Simulation summary

With HSE06 hybrid DFT, we obtain for BNbO4 (space group I-4) (on the lattice of BVO4) a calculated band gap Eg of 6.02 eV.

Calculations on calcium gallium aluminum sulfide (CaGaAlS4) (space group P4/nbm) (in the unit cell of SrGaAlS4) with CAM-B3LYP yield a calculated band gap Eg of 6.51 eV.

Calculations on AlB2As3 (space group I-4m2) with WC yield a calculated band gap Eg of 0.52 eV.

With HSE06 hybrid DFT, we obtain for the V-Pd compound VPd3 (space group Pm-3m) (+2.4% biaxial strain parallel to (111)) (remark: not the ground state) a calculated band gap Eg of 0.00 eV.

With PBE0, we obtain for magnesium zinc selenide (MgZnSe2) (space group P3m1) (pressure: 4.5 GPa) a calculated band gap Eg of 3.65 eV.

With r2SCAN-L, we obtain for cobalt manganese boride (CoMn3B2) (space group Fmm2) (in the unit cell of PdMn3B2) a calculated band gap Eg of 0.00 eV.

Calculations on potassium aluminum silicide (KAlSi) (space group P63/mmc) with rSCAN yield a calculated band gap Eg of 0.54 eV.

With LC-ωPBE, we obtain for Ag2ZnSnS4 (space group I-4) (at 2 GPa) a calculated band gap Eg of 6.80 eV.

With HSE06 hybrid DFT, we obtain for the Fe-Sn compound FeSn (space group Cmmm) a calculated band gap Eg of 0.00 eV. In the lab, FeSn (P6/mmm) shows a band gap of 0 eV (metallic, no gap).

With HSE06 hybrid DFT, we obtain for Ni3AgN (space group Pm-3m) (+1.5% biaxial strain in the (001) plane) a calculated band gap Eg of 0.00 eV.

Calculations on the Ba-Sr-Ga-In compound BaSr3Ga4In4 (space group Pm) with HSE06 hybrid DFT yield a calculated band gap Eg of 0.00 eV.

Calculations on aluminum tantalum oxide (AlTaO4) (space group Cmmm) with revTPSS yield a calculated band gap Eg of 1.88 eV.